rhombohedral HgMg4S5 (R3m) was studied in PBEsol, where its electron band mass equals 0.20 m_0. Within PBEsol, cubic CoVSi (F-43m) is found to have a lowest zone-center optical phonon frequency (negative if imaginary) of 308.7 1/cm and a refractive index difference n_e − n_o of 0.000. monoclinic SnHf2SSe5 (Cm) was studied in rVV10, where its modulus of rigidity (Hill average) equals 17.76 GPa, its Young's modulus (Voigt–Reuss–Hill average) equals 45.64 GPa and its Poisson's ratio (Voigt–Reuss–Hill average) equals 0.285. wolframite-type WMgO4 (P2/c) (-0.8% biaxial strain in the (001) plane) was studied in r2SCAN, where its computed E_g^dir equals 3.897 eV. Measurements on WMgO4 (P2/c) find an optical gap of 4.17 eV (at an unstated temperature, by ultraviolet–visible spectroscopy, on a sample made by solid-state reaction). monoclinic InOF (P2_1/c) (on the lattice of ScOF) was studied in rev-vdW-DF2, where its computed band gap E_g equals 0.84 eV. orthorhombic CuSr2O3 (Immm) was studied in r2SCAN, where its unit-cell edge length a equals 3.516 Å, its b equals 3.934 Å, its cell length c equals 12.62 Å, its theoretical density equals 5.455 g/cc and its average nearest-neighbor distance ⟨d_NN⟩ equals 2.138 Å. When CuSr2O3 (Immm) is measured, a = 12.709, b = 3.914, c = 3.499 Å (orthorhombic, linear Cu-O chains, powder X-ray diffraction, on the paper's own axes). Within Stillinger-Weber (force field), cubic HgTe (F-43m) (-3% biaxial strain in the (001) plane) (remark: without LO-TO splitting) is found to have an ω_max(Γ) of 175 1/cm. Experimentally, HgTe (zinc blende, F-43m) has a highest zone-centre phonon of 116 cm⁻¹ (film, 1.5 K, resonant Raman scattering). monoclinic Ga3InP4 (Pm) was studied in LDA+SOC, where its computed band gap E_g equals 0.85 eV. Within PBEsol, orthorhombic CrCuO2 (Cmcm) (-3% uniaxial strain along [100]) is found to have a mean atomic volume of 10.3 Å^3/atom. Experimentally, unstrained CrCuO2 (R-3m) has a volume of 10.91 Å³/atom (diffraction). tetragonal AuRh5 (P4/mmm) was studied in PBEsol, where its mean atomic volume equals 14.1 Å^3/atom. tetragonal Ag2TiHf (P4mm) was studied in TPSS, where its density of states N(E) averaged over approximately E_F ± 0.2 eV equals 0.577 states/eV per atom and its avg. Fermi velocity v_F equals 4.192 10⁵ m/s. Within HSE06, double perovskite MoMgBa2O6 is found to have a unit-cell edge length a of 8.075 Å, a theoretical density of 6.193 g/cc and an average nearest-neighbor distance ⟨d_NN⟩ of 2.124 Å. Experiment gives it a = 8.084 Å.